Computed values

| compound | symmetry | system | functional | remark | formation energy [eV per atom] | experiment |
|---|---|---|---|---|---|---|
| Pt3In2 | P6_3/mmc, No. 194 | - | PBEsol | - | -0.49 | - |
| AuCuAl2 | P2_1/m, No. 11 | - | RPBE | doubtful: it includes the strain energy of another functional's geometry | -0.18 | - |
| ordered Hf0.5Zr0.5S2 | Imma, No. 74 | - | PBE | - | -1.56 | - |
| ordered Ta0.5Nb0.5O2 | Pmmm, No. 47 | - | SevenNet-0 (machine-learned potential) | - | -2.55 | - |
| MgSn3O4 | Amm2 | - | RPBE+D3 | doubtful: it includes the strain energy of another functional's geometry | -1.49 | - |
| SnSe2 | I-42d | - | PBE | - | -0.31 | SnSe2 (P-3m1): formation enthalpy -124.7 kJ/mol (298 K) |
| ordered Ga0.5Al0.5P | Pmc2_1, No. 26 | - | PET-OMAD-S (machine-learned potential) | - | -0.48 | - |
| BaCaSn2O6 | Fm-3m | - | r²SCAN | - | -2.42 | - |
| ScInO3 | R3c, No. 161 | - | LDA | - | -2.91 | - |
| CoCuSi2 | Pmc2_1, No. 26 | - | MACE-MPA-0 (machine-learned potential) | - | -0.24 | - |
| Bi3SbS2Te4 | Cm, No. 8 | - | SevenNet-0+D3(BJ) (machine-learned potential) | - | -0.29 | - |
| LaIrCd | P-62m, No. 189 | - | TPSS | doubtful: it includes the strain energy of another functional's geometry | -0.47 | - |
| NbSSe | R3m, No. 160 | two-dimensional crystal, number of layers: 1 | PBE+D3(BJ) | - | -0.91 | - |
| Nb5TeSeS2 | Cm | - | PBEsol | - | -0.81 | - |
| Mn9Ag2IrN3 | P-3m1 | - | r²SCAN | doubtful: it includes the strain energy of another functional's geometry | -0.38 | - |
| ordered Mg0.75Cd0.25 | P6_3/mmc, No. 194 | - | PBEsol | doubtful: it includes the strain energy of another functional's geometry | -0.08 | formation enthalpy -22.6 kJ/mol for Mg3Cd (DO19) |
| ordered CdI1.5Cl0.5 | R-3m, No. 166 | two-dimensional crystal, number of layers: 1 | optB86b-vdW | doubtful: it includes the strain energy of another functional's geometry | -0.90 | - |
| eta-AuSn4 | Ccce, No. 68 | - | SevenNet-l3i5 (machine-learned potential) | - | -0.07 | AuSn4 (Aea2): formation enthalpy -39.5 kJ/mol (by solution calorimetry) |
| TiSnS4 | Imma, No. 74 | - | revTPSS | doubtful: it includes the strain energy of another functional's geometry | -0.84 | - |
| Sr2MgWO6 | I4/m | - | PBE | - | -2.77 | - |
| ordered Na0.5Li0.5Ti2O4 | F-43m, No. 216 | - | PBEsol | - | -2.90 | - |
| GaAlSe3 | R3c | - | r²SCAN | doubtful: it includes the strain energy of another functional's geometry | -0.71 | - |
| silver copper sulfide | Cmcm, No. 63 | - | PET-MAD-S 1.6 (machine-learned potential) | - | -0.18 | - |
| GaAl5PSb4As | Pm, No. 6 | - | PBE | - | -0.25 | - |
| 1T-hafnium diselenide | - | - | PET-MAD-S 1.6+D3(BJ) (machine-learned potential) | - | -1.55 | - |
| W2TiSnS8 | C2/m, No. 12 | - | r2SCAN+D3(BJ) | - | -0.84 | - |
| Ti2V2GeSi7 | C2 | - | PBE | - | -0.47 | - |
| CsK3Tl4O4 | P1 | - | PBEsol | - | -0.97 | - |
| InGaAl4N6 | Cm, No. 8 | - | WC | doubtful: it includes the strain energy of another functional's geometry | -1.06 | - |
| chalcopyrite copper gallium sulfide | I-42d, No. 122 | - | PBEsol+D3 | doubtful: it includes the strain energy of another functional's geometry | -0.68 | - |
| Ba2Li2CS | P-6m2, No. 187 | - | LDA | doubtful: it includes the strain energy of another functional's geometry | -0.46 | - |
| Ge2Sb2Se3S2 | Cm | - | LDA | - | -0.25 | - |